orthorhombic GeSi3C4 (Pmm2, No. 25) by GFN1-xTB (tight binding) -> volume 15.9 Å³ per atom
orthorhombic LaMnSi2 (Cmcm, No. 63), under biaxial strain of -2% in the (100) plane by LDA -> net moment 0.39 μB per atom [measured: LaMnSi2 (Cmcm): net moment = 0.45 μB/atom (extrapolated to infinite field, at 4.2 K, by magnetic measurements, on a polycrystal)]
Pd, under biaxial strain of -2% in the (001) plane by MEAM (force field) -> volume 14.5 Å³ per atom [measured: unstrained Pd (Fm-3m): volume = 14.71 Å³/atom (diffraction)]
hexagonal Li6BSi2 (P-62m, No. 189) by revPBE -> calculated band gap 0.00 eV
trigonal Sn2S3Se (P3m1, No. 156), +1% biaxial strain parallel to (0001), zero out-of-plane strain by PBEsol+D3(BJ) -> calculated band gap 0.56 eV
C11b Hf2Cu, +1.6% biaxial strain parallel to (001), zero out-of-plane strain by r2SCAN (remark: without LO-TO splitting) -> top optical phonon 157 cm⁻¹
Ga3AlAs4 (Cm) by HSE06@PBE -> calculated smallest direct gap 1.539 eV [measured: Ga0.75Al0.25As (alloy, F-43m): band gap = 1.81 eV (film, 300 K, direct, reflectivity)]
monoclinic Ta2Nb3As5 (C2/m, No. 12), external pressure of 3 GPa by r2SCAN -> lattice constant a 12.55 Å, lattice constant b 3.410 Å, lattice constant c 9.285 Å, density 9.177 g/cm³, mean distance to the nearest neighbour 2.575 Å, shortest distance from Ta to its first shell of neighbours 2.536 Å